formula & symmetry & system & experiment & method & average volume per atom [Å³ per atom] \\
\hline
TiPd3Zn2 & P4/mmm & - & - & PBEsol & 14.1 \\
cubic LiRh$_2$Al & No. 225 & - & - & PET-OMat-S (machine-learned potential) & 13.0 \\
NbIr2Cu & P4/mmm & - & - & SevenNet-0 (machine-learned potential) & 14.8 \\
tetragonal Zr$_2$PdCu & No. 123 & - & - & r2SCAN & 17.9 \\
Pd2InAl & P63/mmc & - & - & mBEEF & 16.6 \\
orthorhombic Na$_4$CuNCl$_2$ & No. 71 & - & - & r²SCAN+SOC & 21.6 \\
K4Pd2SO5 & Cm & - & - & HSE06 & 15.6 \\
orthorhombic LaGaO3 & Pnma & - & volume = 11.74 Å³/atom (diffraction) & PBEsol & 11.7 \\
CaCdAsCl & R-3m & - & - & LDA+U & 23.0 \\
tetragonal Ca$_2$LaY & No. 99 & - & - & r2SCAN & 39.1 \\
monoclinic Cd$_4$Hg$_2$Se$_2$TeS$_3$ & No. 5 & at a pressure of 4 GPa & - & PBEsol & 25.8 \\
rhombohedral CaHOF & No. 160 & +1.6% (0001) biaxial strain & - & optB88-vdW & 14.2 \\
orthorhombic AlAsO$_4$ & No. 65 & - & AlAsO4 (P3121): volume = 13.61 Å³/atom (173 K, diffraction) & r2SCAN & 8.9 \\
hexagonal Hf$_2$Ti$_2$Al$_3$ & No. 191 & - & - & PBEsol & 17.2 \\
rhombohedral In$_2$Ga$_3$As$_4$Sb & No. 160 & -1% (0001) biaxial strain & - & PBEsol & 25.7 \\
rhombohedral Al$_7$As$_5$Sb$_2$ & No. 160 & at a pressure of 6 GPa & - & HSE06 & 22.9 \\
orthorhombic RuB$_2$ & - & +1% (010) biaxial strain & unstrained RuB2 (Pmmn): volume = 8.97 Å³/atom (diffraction) & PBEsol & 9.0 \\
GaAl3N4 & Pmn21 & - & - & r2SCAN & 10.6 \\
trigonal InSiCN & No. 156 & - & - & PBEsol & 12.5 \\
rhombohedral ScCl$_3$ & No. 148 & - & volume = 26.11 Å³/atom (293 K, diffraction) & HSE06+D3 & 27.0 \\
orthorhombic AgCuO$_2$ & No. 47 & - & AgCuO2 (R-3m): volume = 12.39 Å³/atom (diffraction) & vdW-DF-C09 & 12.7 \\
monoclinic Ag$_3$Au$_3$H$_4$F$_2$ & No. 8 & - & - & PBEsol & 13.3 \\
tetragonal YAuZnAl$_2$ & No. 107 & - & - & HSE06 & 19.1 \\
trigonal Ba$_3$Ga$_3$Ge$_2$SbO$_{14}$ & No. 150 & - & - & SevenNet-l3i5+D3(BJ) (machine-learned potential) & 14.9 \\